DFT results

Compound  Space group  System  measured  Functional  Cell volume per atom [A^3/atom]
Rb4TiPtBr12  P-3m1, no. 164  -  -  PET-MAD-S 1.6+D3(BJ) (machine-learned potential)  31.3
ordered Sn0.2Si0.8  R3m, no. 160  -  -  GFN1-xTB (tight binding)  23.7
ordered Hf0.5Zr0.5O2  C2, no. 5  -  -  PBEsol  10.9
ordered Cs0.75Rb0.25Cl0.25I0.75  R-3m, no. 166  +2% isotropic strain within the (10-10) plane  -  PBEsol  43.4
BaZrO2  R3m  -2% uniaxial strain along [0001]  -  PET-MAD-S 1.6 (machine-learned potential)  19.8
La3ScGe3  P-6m2, no. 187  at 4.5 gigapascals  -  LDA  25.1
PdCoSi4  R-3m  at 10 GPa  -  r2SCAN  13.3
ordered Cd0.5Zn0.5Se0.5Te0.5  P3m1, no. 156  +2.25% isotropic strain within the (11-20) plane  -  PBE+D3(BJ)  29.2
CoNiCu  Cm, no. 8  -  -  MACE-MPA-0 (machine-learned potential)  11.2
ordered W0.5Mo0.5Zn6  R-3m, no. 166  -3% isotropic strain within the (0001) plane  -  MACE-MPA-0 (machine-learned potential)  15.6
LaAuTi2O6  P4/mmm  -  -  r2SCAN+D3(BJ)  11.7
Ta3NbC4  Pmmm  -  -  PET-OMAD-S (machine-learned potential)  11.0
Li2TaSbO6  R3, no. 146  -  -  PBE  10.7
VTiNbO6  Cm, no. 8  -1.5% isotropic strain within the (001) plane  -  MACE-MPA-0 (machine-learned potential)  12.1
marcasite-type FeSe2  Pnnm  -  volume 16.51 Å³/atom (148 K, diffraction)  r2SCAN  16.4
Ti2N2Se  Cmc21  -  -  PBEsol  18.2